DFT results

- ordered Ga0.5Al0.5P0.25Sb0.75 (Pm, no. 6), +2.25% biaxial strain parallel to (001), zero out-of-plane strain: PBE+D3 computed band-gap energy 0.0 eV
- Zr5C2N3 (R-3m, no. 166), (0001) in-plane biaxial strain of +3%: PBEsol computed band-gap energy 0.0 eV
- perovskite FeSrO3, ↑↓↑↓ spin stacking of (110) planes: PW91 computed band-gap energy 0.0 eV; vs experiment: FeSrO3 (Pm-3m): band gap = 0.0 eV (film, ellipsometry)
- rock-salt InN (Fm-3m, no. 225): rSCAN computed band-gap energy 0.2 eV; vs experiment: InN (P63mc): band gap = 0.7 eV (photoluminescence)